## gahnite (zinc aluminate)
r2SCAN+rVV10 results
volume: 9.4 Å³ per atom
expt.: volume 9.46 Å³/atom (diffraction)

## Sc2Hf (C2/m)
DFT (r2SCAN) results
volume: 23.8 Å³ per atom

## Ni4GeSi (#174)
DFT (r2SCAN) results
volume: 11.4 Å³ per atom

## trigonal dilithium hexafluorozirconate
r2SCAN+rVV10 results
volume: 10.8 Å³ per atom
expt.: volume 11.09 Å³/atom (diffraction)

## ZrNF (zirconium nitride fluoride) (#59)
HSE06+D3 results
volume: 12.4 Å³ per atom

## La2ZnPtO6 (#148)
DFT (r2SCAN) results
volume: 12.5 Å³ per atom

## NaGaH2 (#152)
DFT (r2SCAN) results
volume: 14.0 Å³ per atom

## NiCu3Al7 (#8)
DFT (r2SCAN) results
volume: 14.9 Å³ per atom

## BaSeO3 (barium selenite) (#11)
DFT (r2SCAN) results
volume: 17.5 Å³ per atom

## Ba(OH)2·H2O (#26)
DFT (r2SCAN) results
volume: 10.6 Å³ per atom

## Ra2Sc2O5 (#46)
DFT (r2SCAN) results
volume: 16.9 Å³ per atom

## Bi2O2S (Pnnm)
r2SCAN+D4 results
volume: 17.7 Å³ per atom

## LiGe2N3 (#12)
DFT (r2SCAN) results
volume: 9.0 Å³ per atom

## Ni2AsTe2 (#186)
DFT (r2SCAN) results
volume: 20.4 Å³ per atom

## TaOF3 (tantalum oxide trifluoride) (#71)
DFT (r2SCAN) results
volume: 13.0 Å³ per atom

## CaLaCuO4 (#107)
DFT (r2SCAN) results
volume: 12.5 Å³ per atom